First-principles data

According to PBEsol+DMFT, intermetallic TaW3Mo [Fmm2, no. 42] has a highest long-lived on-site d-electron moment in the paramagnetic (PM) phase of 0.061 μ_B, a largest instantaneous d-shell moment m_inst of 1.732 μ_B and a quasiparticle mass enhancement factor m*/mb of 1.020.
At the BEEF-vdW level, a slab model of the (100) surface of intermetallic Pt2Pd2Sn (film thickness ca. 9 Å, Miller indices {100} in the underlying tetragonal lattice, Co substitution at the outermost Pd positions) shows a magnetic moment of 0.30 Bohr magnetons per atom.
At the r²SCAN level, ordered LaAl0.25Ga0.75O3 [P-1, no. 2] shows a highest phonon frequency at q = 0 for the cell used in the calculation of 732.1 1/cm, a Poisson's ratio (Hill) of 0.297, a polycrystalline longitudinal sound velocity of 6.613 km/s, a polycrystalline shear wave velocity of 3.554 km/s and a θD from elastic constants of 522.4 K.
At the r²SCAN level, NbAu2 [P6/mmm] shows an atomic volume of 17.2 Å^3/atom. Experimentally, NbAu2 (P6/mmm) has a volume of 16.69 Å³/atom (diffraction).
According to PBEsol+DMFT, a neutral Pt vacancy (site 4 of 5) in MoFePt14 [P4/mmm] (32-atom cell) (remark: doubtful: differences from other cells or methods may come from unequal k-meshes, smearings or other settings) has a highest long-lived on-site d-electron moment in the paramagnetic (PM) phase of 2.947 μ_B and a largest instantaneous d-shell moment m_inst of 3.081 μ_B.
At the r²SCAN level, Sr4GaBi [C2/c] shows a length of lattice vector a of 10.44 Å, a length of lattice vector b of 14.96 Å and a c-axis length of 7.314 Å.
According to r²SCAN, a Rh substitutional on Os in Li4OsH6 (lithium osmium hydride) [R-3c, no. 167] (1/4 substitution) (remark: doubtful) has a total spin magnetic moment of the cell of 0.407 μ_B and a largest local spin magnetic moment μ_spin of 0.122 μ_B.
At the optB88-vdW level, a neutral Li-site vacancy in O3-LiMoO2 (28-atom cell, μi = μi(pure element)) (remark: doubtful: it includes the strain energy of another functional's geometry) shows a ΔEf of 2.50 eV.
According to optB88-vdW, the (001) surface of florenskyite (TiFeP) (13.4-Å-thick slab) (remark: doubtful: it includes the strain energy of another functional's geometry) has a surface energy γ of 2.83 J m⁻².
At the mBEEF level, intermetallic CoNiAg14 [Cmmm, no. 65] shows a calculated energy band gap of 0.00 eV.
At the vdW-DF-cx level, As substituting for Mo (site 1 of 2) in MoN [P63/mmc] (1 in 16) (remark: doubtful: it includes the strain energy of another functional's geometry) shows a ΔE_sub of 3.92 eV.
According to PET-OMAD-S (machine-learned potential), intermetallic Hf4Zn5GaAl6 [Cm, no. 8] (long dopant–dopant distance) has a pair association energy (negative favors association) of 0.107 eV.